First-principles data

- MoReSn₂S₈ in #156, -2% (0001) biaxial strain: PBE+D3(BJ) lattice constant a 3.325 Å, lattice constant c 23.74 Å, density 5.669 g/cm³, mean distance to the nearest neighbour 2.477 Å, shortest distance from Mo to its first shell of neighbours 2.440 Å, longest distance from Mo to its first shell of neighbours 2.444 Å
- ilmenite-type ZnSiO₃: r²SCAN theoretical smallest direct gap 4.500 eV
- Co4InP in P-6m2: SevenNet-0 (machine-learned potential) formation energy 0.04 eV per atom
- Ga₂Al₂SiO₈ in #12: r²SCAN (remark: doubtful) hole mass (harmonic mean over directions) 4.168 m_e
- InTe in #194: PBE+D3(BJ) elastic constant C33 35.53 GPa, elastic constant C44 9.03 GPa
- GeSiN₂O in #8, -1.5% [100] uniaxial strain, lateral dimensions fixed: GGA-PBE theoretical band gap 3.49 eV
- TlInZr2O6 in Amm2: HSE06@PBE theoretical band gap 3.94 eV
- HfZrTiO₆ in #44: HSE theoretical band gap 3.21 eV
- löllingite-type RuAs₂, P = 16 GPa: GGA-PBE lowest optical phonon at the zone centre (negative if imaginary) 131.6 cm⁻¹
- CoSi in #225: r²SCAN volume 12.5 Å³ per atom
- CsTlBr₂ in #164: GGA-PBE theoretical band gap 3.14 eV
- NbMoN2 in P-6m2, on the lattice of WMoN2: optB88-vdW density of states within about 0.2 eV of the Fermi level 0.387 states/eV per atom
- calcite-type InBO₃ in #167, -1% (0001) biaxial strain: GGA-PBEsol lattice constant a 4.808 Å, lattice constant c 15.64 Å, density 5.526 g/cm³, mean distance to the nearest neighbour 1.536 Å, shortest distance from B to its first shell of neighbours 1.379 Å, longest distance from B to its first shell of neighbours 1.379 Å [experiment: unstrained InBO3 (R-3c): a = 4.822, c = 15.438 Å (296 K, diffraction)]
- Na2MnCoAs2 in P-4m2, +1.6% biaxial strain in the (110) plane, other dimensions held: WC (remark: doubtful) net magnetic moment 0.28 μB per atom
- ordered Si₀.₅Sn₀.₅ in #164: GFN1-xTB (tight binding) volume 26.4 Å³ per atom
- TiRuNi₂Si₈ in #65, P = 4 GPa: GGA-PBEsol lattice constant a 6.945 Å, lattice constant b 13.02 Å, lattice constant c 3.643 Å, density 4.951 g/cm³, mean distance to the nearest neighbour 2.341 Å, shortest distance from Ti to its first shell of neighbours 2.538 Å